Computed values

LaYCu2Sb4 (P4mm), +1.2% uniaxial strain along [100] by DFT-LDA → atomic volume 23 Å³ per atom
LaZn₂SnAs (No. 129) by PET-OMat-S (machine-learned potential) → atomic volume 23 Å³ per atom
W₂CoGa (No. 225) by PET-OMat-S (machine-learned potential) → atomic volume 14 Å³ per atom
Fe₂Co₃Ag₃ (No. 99) by PET-OMat-S (machine-learned potential) → atomic volume 14 Å³ per atom
InAlO3 (C2/m) by MACE-MPA-0 (machine-learned potential) → atomic volume 11 Å³ per atom
rutile SnO₂, +1% biaxial strain in the (110) plane by DFT (PBEsol) → atomic volume 12 Å³ per atom [observed: unstrained SnO2 (P42/mnm): volume = 11.91 Å³/atom (diffraction)]
NiB (Pm-3m) by DFT (PBE) → atomic volume 8 Å³ per atom [observed: NiB (Cmcm): volume = 8.02 Å³/atom (diffraction)]
CoCu2 (I4/mmm) by EAM (force field) → atomic volume 12 Å³ per atom
LaPd5 (P6/mmm), -1.5% biaxial strain in the (0001) plane by PET-MAD-S 1.6 (machine-learned potential) → atomic volume 18 Å³ per atom [observed: unstrained LaPd5 (P6/mmm): volume = 17.97 Å³/atom (diffraction)]
Cs2LiAlH6 (Fm-3m) by revPBE → atomic volume 16 Å³ per atom
beta-Ge3N4 (P63/m), -1% biaxial strain in the (0001) plane by PET-OMat-S (machine-learned potential) → atomic volume 13 Å³ per atom
BaTiO3 (Amm2) by PET-MAD-S 1.6+D3(BJ) (machine-learned potential) → atomic volume 13 Å³ per atom [observed: volume = 12.85 Å³/atom (diffraction)]
wurtzite AlP (P63mc) by DFT (PBEsol) → atomic volume 20 Å³ per atom
SnCdTe₂ (No. 166) by MACE-MPA-0 (machine-learned potential) → atomic volume 31 Å³ per atom
Pb₄SSe₂Te (No. 160) by PET-OMat-S (machine-learned potential) → atomic volume 31 Å³ per atom
CoMn (No. 166) by DFT-LDA (remark: doubtful) → atomic volume 10 Å³ per atom
LiY₃Pd₂Mg₂ (No. 166) by PET-OMat-S (machine-learned potential) → atomic volume 24 Å³ per atom
BaFe₂P₂ (No. 139) by revPBE → atomic volume 18 Å³ per atom [observed: volume = 18.35 Å³/atom (diffraction)]
MoW₂O₉ (No. 65), +3% uniaxial strain along [001] by DFT (PBEsol) → atomic volume 15 Å³ per atom
Sc₃Ru₂ (No. 176) by PET-MAD-S 1.6 (machine-learned potential) → atomic volume 20 Å³ per atom
δ′-Ti₂N (No. 141), +0.75% biaxial strain in the (001) plane by GFN1-xTB (tight binding) → atomic volume 12 Å³ per atom [observed: unstrained Ti2N (I41/amd): volume = 12.58 Å³/atom (diffraction)]
Ga₃As₂Sb (No. 44) by PET-OMat-S (machine-learned potential) → atomic volume 26 Å³ per atom
TiPbCSn (P3m1) by r2SCAN meta-GGA → atomic volume 21 Å³ per atom
beta-Bi₂Pd by r²SCAN+rVV10 → atomic volume 25 Å³ per atom [observed: volume = 24.46 Å³/atom (diffraction)]